At the PBEsol level, a 2D sheet of HfPtS$_4$ (+1% in-plane biaxial strain) shows an average nearest-neighbor distance of 2.433 Å, a z$_{max}$ − z$_{min}$ of the atomic positions of 2.920 Å, a shortest Hf–neighbor distance in the first coordination shell of 2.540 Å and a longest Hf–X distance (X = first-shell neighbor) of 2.546 Å.

According to PBEsol, Mo$_2$Ga$_3$ (P4/m, no. 83) has a heat of formation of -0.05 eV/atom.

At the RPBE level, Sr$_2$HfMnO$_6$ (P4/mmm, no. 123) (biaxially strained by -1.2% in the (001) plane) (remark: not the ground state) shows a maximum site-projected spin moment of 2.709 μB.

According to SevenNet-0 (machine-learned potential), C15 HfZn$_2$ has a cell volume per atom of 16.6 Å³ per atom. In experiments on it, the volume is 16.34 Å³/atom (diffraction).

At the r²SCAN level, TaNb$_3$Se$_8$ (P2/m, no. 10) (biaxially strained by +1.5% in the (100) plane) shows a theoretical band gap E$_g$ of 0.00 eV.

According to r²SCAN, CuSn$_2$GeO$_4$ (Cm, no. 8) has a magnetic moment of 0.12 μB/atom.

At the GLLB-SC level, WMoS3Se (P3m1) (-1.5% biaxial strain in the (0001) plane) shows a theoretical band gap E$_g$ of 1.21 eV.

According to PBEsol, TaNbN$_2$ (Imm2, no. 44) has a mass density of 11.77 g/cc, an average nearest-neighbor distance of 2.206 Å, an a-axis lattice constant of 2.886 Å, a lattice parameter b of 2.888 Å, a c-axis length of 10.22 Å and an average distance from the N site to its 6 nearest neighbors of 2.219 Å.

According to PBE0@PBE, SnGeS$_4$ (I$\bar{4}$, no. 82) has a theoretical band gap E$_g$ of 3.77 eV.

According to PET-OMat-S (machine-learned potential), GaB$_2$As$_3$ (Imm2, no. 44) (+1% biaxial (001) strain at constant perpendicular cell length) (remark: without LO-TO splitting) has a highest optical phonon frequency at Γ of 607 1/cm.

According to rev-vdW-DF2, MgZnO$_2$ (R$\bar{3}$m, no. 166) (biaxially strained by -1.5% in the (0001) plane) has a theoretical direct band gap of 2.653 eV. Experiment gives MgZnO2 (alloy, P63mc) a band gap of 4.5 eV (film).

According to GFN1-xTB (tight binding), SiSn (Pmma, no. 51) (biaxially strained by -1.6% in the (001) plane) has an E(ε) − E(0) of 3.502 meV per atom and an average in-plane normal stress (+ tensile, − compressive) of -1.151 GPa.

According to HSE06, HfZr$_3$O$_8$ (C222, no. 21) (biaxially strained by +2.25% in the (001) plane) has a theoretical direct band gap of 5.698 eV.

According to GW (G0W0 from PBE), AlB$_3$N$_4$ (P$\bar{6}$m2, no. 187) (at a pressure of 0.5 GPa) has a theoretical direct band gap of 4.138 eV.

According to PET-OMat-S (machine-learned potential), D022 VPd$_3$ (+2.4% biaxial (001) strain at constant perpendicular cell length) has an E(ε) − E(0) of 17.35 meV per atom and an average in-plane normal stress (+ tensile, − compressive) of 7.128 GPa.

At the SCAN level, Fe$_5$Ni (Cmmm, no. 65) (at a pressure of 7.5 GPa) shows an electronic DOS in a window of about ±0.2 eV centered on the Fermi energy of 0.592 states/eV per atom, a degree of spin polarisation around E$_F$ of -50.87 % and a maximum site-projected spin moment of 2.832 μB.